{"compound": "Lu2N", "space_group": "R-3m", "system": "on the lattice of Y2N", "method": "r2SCAN+D3(BJ)", "lowest optical phonon frequency at Γ (imaginary shown as negative) [cm^-1]": 27.03}
{"compound": "rhombohedral ordered In0.5Ga0.5Se", "space_group": "R3m, rhombohedral", "method": "AM05", "electronic density of states near the Fermi level (within about 0.2 eV) [states/eV per atom]": 0.207, "average Fermi velocity [10⁵ m/s]": 5.800}
{"compound": "rhombohedral ZnSiN2", "space_group": "R-3m, rhombohedral", "method": "rMS-RPBEl", "electron effective mass [m_e]": 0.43}
{"compound": "rock-salt AlN", "system": "-3% biaxial strain in (110), no Poisson relaxation", "experimental value": "unstrained AlN (phase not stated): band gap 5.9 eV (298 K, listed as indirect)", "method": "GW (G0W0 from LDA)", "theoretical bandgap [eV]": 6.00}
{"compound": "monoclinic RhBr3", "space_group": "C2/m, monoclinic", "system": "P = 2 GPa", "method": "r2SCAN+D3(BJ)", "remark": "without LO-TO splitting", "highest phonon wavenumber at q = 0 (without LO–TO splitting) [cm^-1]": 262}
{"compound": "monoclinic Tl2ZrCl4IBr", "space_group": "Cm, monoclinic", "system": "+4.5% isotropic strain within the (001) plane", "method": "vdW-DF3-opt1", "volume [Å³/atom]": 31.2}
{"compound": "orthorhombic Hf3Rh6Zn2Ga", "space_group": "Immm, orthorhombic", "system": "P = 10 GPa", "method": "r2SCAN", "electronic density of states near the Fermi level (within about 0.4 eV) [states/eV per atom]": 0.407}
{"compound": "tetragonal HfO2", "experimental value": "HfO2 (monoclinic, P21/c): highest zone-centre phonon 774 cm⁻¹ (highest Raman-active mode, Raman spectroscopy)", "method": "r2SCAN", "remark": "without LO-TO splitting", "highest phonon wavenumber at q = 0 (without LO–TO splitting) [cm^-1]": 688}
{"compound": "tetragonal Sc3RhNi2", "space_group": "P4/mmm, tetragonal", "method": "HSE06", "lowest optical phonon frequency at Γ (imaginary shown as negative) [cm^-1]": 92.79}
{"compound": "orthorhombic CuSiSO2", "space_group": "Pmc21, orthorhombic", "method": "r2SCAN+D3(BJ)", "remark": "doubtful: two programs disagree under rVV10", "b [angstrom]": 6.059, "lattice parameter c [angstrom]": 7.991}
{"compound": "orthorhombic Sr2NiP", "space_group": "Amm2, orthorhombic", "method": "r2SCAN", "electronic density of states near the Fermi level (within about 0.2 eV) [states/eV per atom]": 0.721, "average Fermi velocity [10⁵ m/s]": 2.339, "direction-averaged Drude plasma frequency [eV]": 2.464, "direction-averaged ρλ [10⁻¹⁶ Ω m²]": 23.26}
{"compound": "YSc5WO12", "space_group": "P1", "system": "-2% biaxial strain in the (001) plane", "method": "PBEsol", "energy relative to the unstrained structure [meV atom⁻¹]": 8.708, "avg. in-plane stress (+ = tension) [GPa]": -6.149}
{"compound": "rhombohedral Al7P2As3Sb2", "space_group": "R3m, rhombohedral", "system": "+3% biaxial strain in (10-10), no Poisson relaxation", "method": "PBE0-1/3", "theoretical bandgap [eV]": 2.01}
{"compound": "orthorhombic Ta3Rh5", "space_group": "Cmmm, orthorhombic", "method": "MACE-MPA-0 (machine-learned potential)", "modulus of rigidity (Hill average) [GPa]": 87.23, "polycrystalline Young's modulus (Hill) [GPa]": 233.5, "VRH Poisson's ratio": 0.339, "v_L (polycrystal) [km/s]": 5.018, "polycrystalline shear wave velocity [km/s]": 2.479, "Debye characteristic temperature from elastic data [K]": 332.6}
{"compound": "orthorhombic GaAl2B2N5", "space_group": "Imm2, orthorhombic", "method": "BEEF-vdW", "remark": "doubtful: it includes the strain energy of another functional's geometry", "enthalpy of formation [eV atom⁻¹]": -0.81}
{"compound": "monoclinic VSi2I6", "space_group": "C2/m, monoclinic", "method": "r2SCAN+rVV10", "lowest optical phonon frequency at Γ (imaginary shown as negative) [cm^-1]": 29.94}
{"compound": "fluorite-type SnO2", "space_group": "Fm-3m, cubic", "experimental value": "SnO2 (P42/mnm): volume 11.92 Å³/atom (diffraction)", "method": "PBEsol", "volume [Å³/atom]": 11.0}
{"compound": "hexagonal Co3Ir", "space_group": "P-6m2, hexagonal", "method": "r2SCAN+rVV10", "electronic density of states near the Fermi level (within about 0.4 eV) [states/eV per atom]": 0.871, "spin polarization near the Fermi level [%]": -45.35, "maximum site-projected spin moment [μB]": 1.996}
{"compound": "NiAu3", "space_group": "P4/mmm", "method": "HSE06", "remark": "without LO-TO splitting", "highest phonon wavenumber at q = 0 (without LO–TO splitting) [cm^-1]": 209}
{"compound": "trigonal TiSnPtSe6", "space_group": "P312, trigonal", "system": "P = 1.5 GPa", "method": "optB88-vdW", "lowest optical phonon frequency at Γ (imaginary shown as negative) [cm^-1]": -77.13}
{"compound": "orthorhombic Zn2CdHgS3Se", "space_group": "Amm2, orthorhombic", "system": "+1.5% isotropic strain within the (100) plane", "method": "HSE06", "remark": "without LO-TO splitting", "highest phonon wavenumber at q = 0 (without LO–TO splitting) [cm^-1]": 293}
{"compound": "AgGa", "space_group": "R-3m", "method": "r2SCAN", "resistivity–mean free path product in the basal plane [10⁻¹⁶ Ω m²]": 6.528, "bulk resistivity × MFP, c direction [10⁻¹⁶ Ω m²]": 11.00}
{"compound": "cubic Au7Sn", "space_group": "Fm-3m, cubic", "system": "constrained to the Pt7Sn lattice", "method": "HSE06", "electronic density of states near the Fermi level (within about 0.2 eV) [states/eV per atom]": 0.264}
{"compound": "YVOSe2", "space_group": "C2/m", "system": "at 10 GPa", "method": "MACE-MPA-0 (machine-learned potential)", "lowest optical phonon frequency at Γ (imaginary shown as negative) [cm^-1]": 75.84}
{"compound": "tetragonal Y2PdAg", "space_group": "P4/mmm, tetragonal", "system": "+1% isotropic strain within the (110) plane", "method": "HSE06", "remark": "doubtful", "average Fermi velocity [10⁵ m/s]": 6.646}
{"compound": "tetragonal Ni2AuCu", "space_group": "P4/mmm, tetragonal", "method": "TPSS", "magnetic moment [μ_B/atom]": 0.19}
{"compound": "monoclinic TaPt2S3Te3", "space_group": "Cm, monoclinic", "method": "mBEEF", "remark": "doubtful: it includes the strain energy of another functional's geometry", "enthalpy of formation [eV atom⁻¹]": -0.43}
{"compound": "rhombohedral SnZrCl6", "space_group": "R-3, rhombohedral", "system": "uniaxial strain ε = +1.6% along [0001]", "method": "PET-MAD-S 1.6 (machine-learned potential)", "volume [Å³/atom]": 28.2}
{"compound": "trigonal ZrAg5O3", "space_group": "P31m, trigonal", "method": "PBEsol", "volume [Å³/atom]": 14.8}
{"compound": "monoclinic MgGe2HgTe4", "space_group": "P2/m, monoclinic", "method": "r2SCAN", "enthalpy of formation [eV atom⁻¹]": -0.23}
{"compound": "tetragonal Cd2ZnSeTe2", "space_group": "I-4m2, tetragonal", "system": "shear strain of +1.2% between the [001] and [100] directions", "method": "r2SCAN", "lowest optical phonon frequency at Γ (imaginary shown as negative) [cm^-1]": 40.63}
{"compound": "monoclinic ordered Si0.625Ge0.375", "space_group": "Cm, monoclinic", "method": "r2SCAN", "D_calc [g/cc]": 3.541, "nearest-neighbor distance averaged over all atoms [angstrom]": 2.377, "a-axis length [angstrom]": 14.51, "b [angstrom]": 3.886, "lattice parameter c [angstrom]": 6.729, "conventional unit-cell parameter β [°]": 117.6}